Simulation summary

Within LDA, InGaB2N4 (Pm, No. 6) is found to have a computed band gap of 1.81 eV. bismuth selenide (Bi2Se3) (Pnma, No. 62) was studied in MS2, where its computed band gap equals 1.10 eV. In experiments on Bi2Se3 (tetradymite, R-3m), the band gap is 0.27 eV (298 K). Within PBE, a (010) thin film of K2Au2GeSe4 (thickness ≈ 10 Å, indices referred to the ordered cell, Te substituted for the outermost Se) is found to have a computed band gap of 1.31 eV. the (010) WMoC2S2 surface (Cm, No. 8) (d_slab = 3.7 Å) was studied in LDA, where its computed band gap equals 0.00 eV. the (11-20) CdCrSe2 surface (R3m, No. 160) (d_slab = 8.3 Å) was studied in PBEsol, where its computed band gap equals 0.00 eV. Within GW (G0W0 from PBE), germanium diselenide (GeSe2) (P3121, No. 152) is found to have a computed band gap of 1.67 eV. When GeSe2 (P21/c) is measured, the band gap is 2.74 eV (at an unstated temperature). the (110) β-yttrium disilicate surface (d_slab = 5.4 Å) was studied in HSE03, where its computed band gap equals 5.05 eV. Within WC, a nanosheet of Pt3S2Se4 is found to have a computed band gap of 1.46 eV.